First-principles data

At the r2SCAN level, rhombohedral LiCdSb3O6 (R3) shows a total magnetic moment per atom of 0.00 μB per atom.

According to r2SCAN, monoclinic YBiCu2S4 (P2/m) has an enthalpy of formation of -0.95 eV/atom.

At the r2SCAN level, orthorhombic ThRuSi2 (Cmcm) shows a ρ_calc of 8.63 g/cm^3, a cohesive energy per atom of 6.20 eV/atom and a Fermi-level density of states of 0.65 per eV per atom.

At the HSE06 level, monoclinic calcium dialuminate (C2/c) shows a calculated E_g (direct) of 5.87 eV.

At the r²SCAN+D3 level, Mg(NH2)2 (Ibam) shows a mean atomic volume of 10.0 Å3/atom. Experimentally, Mg(NH2)2 (I41/acd) has a volume of 9.67 Å³/atom (diffraction).

According to r2SCAN, cubic KMgSb (F-43m) has a total magnetic moment per atom of 0.00 μB per atom.

At the DD-RSH-CAM with spin-orbit coupling level, orthorhombic GaSeCl (Pnnm) shows a calculated band gap E_g of 4.53 eV.

At the r2SCAN level, tetragonal MnAlSi (I4mm) shows a mean atomic volume of 11.9 Å3/atom.

At the at 0 K, r²SCAN+rVV10 level, orthorhombic Cs2TiO2F2 (Fmm2) shows a largest clamped electro-optic coefficient of 9.45 pm/V, a largest product of refractive index cubed and clamped Pockels coefficient of 54.5 pm/V and a clamped n³r/ε in the optimal direction (ε parallel to the applied field) of 7.79 pm/V.

At the r²SCAN+rVV10 level, tetragonal NbGeAs (P4/nmm) shows a total magnetic moment per atom of 0.00 μB per atom.

According to r2SCAN, tetragonal Pt4Si (P4/nmm) has an rms Fermi velocity of 6.00 10⁵ m/s.

According to r²SCAN+rVV10 with independent particles and r²SCAN+rVV10's gap, where absorption reaches 1 per μm, Mg2HgTe3 (Imm2) has an optical absorption edge taken at α = 1 μm⁻¹ of 1.76 eV.

At the linear response in PBEsol level, HfH (P42/mmc) shows an electron-phonon coupling parameter λ_el-ph of 0.32.

At the r²SCAN+rVV10 level, CuTiS2 (P63mc) shows a mean atomic volume of 16.2 Å3/atom.

At the r2SCAN level, tetragonal BaNiSn2Bi (I4mm) shows a ρ_calc of 7.93 g/cm^3, a cohesive energy per atom of 3.56 eV/atom and a Fermi-level density of states of 0.229 per eV per atom.

At the r2SCAN level, tetragonal ordered Hf0.5Ti0.5Pt3 (P4/mmm) shows an enthalpy of formation of -1.03 eV/atom.

At the r²SCAN+rVV10 level, trigonal AgTmTe2 (P3m1) shows an enthalpy of formation of -1.01 eV/atom.

At the derived from HSE06 and from the Bethe-Salpeter equation (on r²SCAN's bands) level, scheelite-type lutetium arsenate shows a photon energy hν of the first singlet exciton (lowest direct HSE06 bandgap minus its binding energy) of 5.44 eV.

At the r²SCAN+rVV10 level, tetragonal K2HgSnSe4 (I-42m) shows a dimensionless Fröhlich parameter α (holes) of 2.06, a large hole polaron binding energy of 41.5 meV, an average LO phonon energy of 19 meV and a static dielectric constant ε_0 in the Fröhlich polaron model of 10.5.

According to G0W0@r²SCAN, 3R-zirconium dichloride (start: r²SCAN) has a min. E_g^dir (G0W0, r2SCAN start) of 2.03 eV and a difference between the direct and fundamental band gaps (G0W0 from r2SCAN) of 0.58 eV.

At the PBEsol level, vulcanite (copper monotelluride) shows an enthalpy of formation of -0.05 eV/atom. Experimentally, it has a formation enthalpy of -6 kcal/mol (298 K).

At the r²SCAN+rVV10 level, hexagonal Sb5O7I (P-62c) shows an enthalpy of formation of -1.34 eV/atom.

At the r2SCAN level, orthorhombic CdPtO3 (Cmcm) shows a calculated E_g (direct) of 1.64 eV.

At the r2SCAN level, orthorhombic ordered Rb0.5Na0.5TaO3 (Pmm2) shows a mean atomic volume of 12.7 Å3/atom.

At the r²SCAN+rVV10 level, tetragonal Y3Ni4B4C3 (I4/mmm) shows an enthalpy of formation of -0.60 eV/atom.

At the r²SCAN+rVV10, from the Fermi surface level, orthorhombic LaZrOS2 (Pnma) shows a mean plasma frequency of 1.66 eV.

At the r²SCAN+rVV10 level, Rb4Pt2In (R-3m) shows a ρ_calc of 5.07 g/cm^3, an energy above the convex hull of competing phases of 204 meV atom⁻¹, a cohesive energy per atom of 2.62 eV/atom and a Fermi-level density of states of 0.54 per eV per atom.

According to r²SCAN+rVV10, orthorhombic ordered Rb0.5Li0.5CuCl2 (I222) has an enthalpy of formation of -1.40 eV/atom.

According to r2SCAN, In3NbO6 (P312) has a total magnetic moment per atom of 0.00 μB per atom.

At the r2SCAN level, LiPtIn2 (Fm-3m) shows a ⟨ε_2^inter⟩ (λ = 800–2500 nm) of 9.3, an average 700–1350 nm optical absorption per particle volume for a small spherical nanoparticle in water of 7.8 μm² per μm³ and an average 400–700 nm optical absorption per particle volume for a small spherical nanoparticle in water of 17.7 μm² per μm³.

According to r²SCAN+rVV10, averaged at 300 K, tetragonal CdInAlTe4 (I-4) has a direction-averaged hole mass of 0.66 m0.

At the r2SCAN level, Chevrel phase LiMo6Se8 (R-3) shows a transport spin polarisation P_t (negative for minority spin) of 14 %, a minimum plasma energy ħω_p over all directions of 1.16 eV, a maximum plasma frequency over all directions of 1.39 eV, a ρλ product of 49.4 10⁻¹⁶ Ω m², a best-axis ρλ product of 47.4 10⁻¹⁶ Ω m² and a resistivity × electron MFP, worst axis of 54.0 10⁻¹⁶ Ω m².